With PET-OMAD-S+D3(BJ) (machine-learned potential), we obtain for ZrRuN2 in R-3m (-1% biaxial strain in the (0001) plane) a cell volume per atom of 10.0 Å³ per atom. With r2SCAN meta-GGA, we obtain for orthorhombic Al2InP3 in Pmm2 (uniaxially strained by +3% along [010]) a cell volume per atom of 22.4 Å³ per atom. Calculations on Mg4Ta2S9 in P-3c1 with DFT (PBEsol) yield a cell volume per atom of 19.7 Å³ per atom. Calculations on tetragonal Al6MoTi in P4/mmm (-1.2% isotropic strain within the (001) plane) with EAM (force field) (remark: doubtful: it relaxed to a cell whose proportions differ from the given one's by over 8%) yield a cell volume per atom of 16.9 Å³ per atom. With PBE+U, we obtain for Eu2Cu9Mn3As7 in Pm a cell volume per atom of 16.4 Å³ per atom. With DFT (PBEsol), we obtain for trigonal Zn2MgO3 in P3m1 (-2% isotropic strain within the (0001) plane) a cell volume per atom of 11.6 Å³ per atom. With DFT (PBEsol), we obtain for SrGeTi2O6 in P4mm a cell volume per atom of 12.8 Å³ per atom. Calculations on HfO2 in Pbcn with PET-OMAD-S (machine-learned potential) yield a cell volume per atom of 12.0 Å³ per atom. As measured, HfO2 (P21/c) has a volume of 11.53 Å³/atom (diffraction).